DFT results

When Pt (Fm-3m) is measured, the volume is 15.09 Å³/atom (diffraction). Within rev-vdW-DF2, platinum (No. 139) is found to have a volume of 15.6 Å³/atom.

Within r2SCAN, orthorhombic CuSrO2 ([010]–[001] shear strain: +1.2%) is found to have a mean distance to the nearest neighbour of 2.035 Å, a shortest distance from Sr to its first shell of neighbours of 2.482 Å and a longest distance from Sr to its first shell of neighbours of 2.675 Å.

MgBeAsH (P3m1) (on the lattice of MgBePH) was studied in HSE12 (remark: doubtful), where its computed smallest direct gap equals 3.737 eV.

Within PBEsol, Si7C (No. 38) is found to have a volume of 17.3 Å³/atom.

AlCuNiTi (No. 216) was studied in r2SCAN, where its lattice constant a equals 5.909 Å, its density equals 6.346 g/cm³, its mean distance to the nearest neighbour equals 2.559 Å, its shortest distance from Cu to its first shell of neighbours equals 2.559 Å and its longest distance from Cu to its first shell of neighbours equals 2.559 Å.

NbHfS2Te2 (No. 156) was studied in optPBE-vdW, where its formation energy equals -1.00 eV/atom.

Sc2InAlN4 (Cmmm) was studied in PET-OMAD-S+D3(BJ) (machine-learned potential), where its lowest optical phonon at the zone centre (negative if imaginary) equals 149.2 cm⁻¹, its mean lattice thermal conductivity at 300 K equals 10.38 W/(m K) and its mean lattice thermal conductivity at 300 K with a single isotope of each element equals 10.39 W/(m K).

ZnPb3SeTe3 (No. 8) (constrained to the Cd3ZnSeTe3 lattice) was studied in PBEsol, where its mean distance to the nearest neighbour equals 2.742 Å and its mean distance from the Pb site to its 4 nearest neighbours equals 3.044 Å.

ZnCd2O3 (No. 9) was studied in SevenNet-0 (machine-learned potential), where its bulk modulus equals 105 GPa.

Within LDA, Pd3K2Te4 (No. 69) (remark: doubtful: it relaxed to a cell whose proportions differ from the given one's by over 8%) is found to have a volume of 26.9 Å³/atom.

VTaB4 (No. 191) was studied in OFR2, where its volume equals 8.5 Å³/atom.

Within r2SCAN, AlNaCs2BrF5 (No. 107) is found to have a density of 3.971 g/cm³, a mean distance to the nearest neighbour of 2.205 Å, a lattice constant a of 6.632 Å, a lattice constant c of 9.331 Å, a mean distance from F to its nearest neighbour of 1.802 Å and a mean distance from Br to its nearest neighbour of 2.643 Å.

Cd3SeSTe (No. 20) was studied in Stillinger-Weber (force field), where its transverse speed of sound in a polycrystal equals 2.234 km/s and its elastic Debye temperature equals 241.8 K.

Ti3Pt (Pm-3n) (+4.5% shear strain between [001] and [110]) was studied in TM, where its density of states within about 0.2 eV of the Fermi level equals 1.199 states/eV per atom, its energy relative to the unstrained cell equals 5.236 meV/atom and its shear stress equals 2.584 GPa.

Pb3HgSeTe3 (Amm2) was studied in PBEsol, where its formation energy equals -0.30 eV/atom.

ZrTi2C (No. 194) was studied in r2SCAN+SOC, where its formation energy equals -0.55 eV/atom.

Zn2CdMgS4 (No. 38) was studied in DD-r2SCANH, where its computed smallest direct gap equals 3.698 eV.

ordered ScTe0.5Se1.5 (No. 1) (-4.5% isotropic strain within the (010) plane) was studied in optB88-vdW, where its computed smallest direct gap equals 0.332 eV.

Within r2SCAN+D3(BJ), Li10N3Br (No. 187) (-1% isotropic strain within the (0001) plane) is found to have a computed smallest direct gap of 2.209 eV.

Within HSE06, chalcopyrite zinc tin nitride (-0.5% isotropic strain within the (001) plane) is found to have a computed band gap of 1.23 eV.

Zn3Mg2S3Te2 (No. 160) was studied in HSE06, where its computed smallest direct gap equals 1.244 eV and its hole mass (harmonic mean over directions) equals 0.338 m_e.

Within r2SCAN, Pt2BaAs (No. 122) (uniaxial strain ∥ [110]: -2%) is found to have an energy relative to the unstrained cell of 1.209 meV/atom and a uniaxial stress, positive in tension of -0.698 GPa.

SnInAg (No. 166) (constrained to the AgAuSn lattice) was studied in r2SCAN, where its mean distance to the nearest neighbour equals 2.788 Å and its mean distance from the In site to its 11 nearest neighbours equals 3.039 Å.

Within PBEsol, TiHfSi (No. 139) is found to have a density of states within about 0.2 eV of the Fermi level of 0.845 states/eV per atom, a shear modulus (Hill average) of 71.86 GPa, a Young's modulus (Hill average) of 185.0 GPa, an elastic constant C11 of 188.2 GPa, an elastic constant C12 of 143.0 GPa and an elastic constant C13 of 83.86 GPa.

Al2GaB2P5 (No. 160) was studied in r2SCAN (remark: without LO-TO splitting), where its highest zone-center phonon frequency equals 760 cm-1.

PtPdK4S4 (No. 8) was studied in revPBE0, where its computed band gap equals 2.77 eV.

SnHgYb (No. 186) (-2% isotropic strain within the (0001) plane) was studied in PBEsol (remark: without LO-TO splitting), where its highest zone-center phonon frequency equals 154 cm-1.

Hf3TiO8 (C2/m) (-2.4% biaxial strain in the (001) plane) was studied in HSE06, where its computed band gap equals 4.35 eV.

Within r2SCAN, Al7P4Sb3 (No. 146) is found to have a lattice constant a of 10.78 Å, a lattice constant c of 9.990 Å, a density of 3.359 g/cm³, a mean distance to the nearest neighbour of 2.441 Å and a mean distance from Sb to its 4 nearest neighbours of 2.638 Å.

Within rVV10, CaMg2I6 (No. 12) is found to have a formation energy of -1.59 eV/atom.

BaRbSb (No. 194) was studied in PBEsol (remark: doubtful: the gap is so narrow that the bands may be inverted), where its mean electron effective mass equals 0.24 m_e.

BiSbTe5 (Cm) (-3% uniaxial strain along [010], other dimensions held) was studied in r2SCAN+D3(BJ), where its lowest optical phonon at the zone centre (negative if imaginary) equals 34.06 cm⁻¹.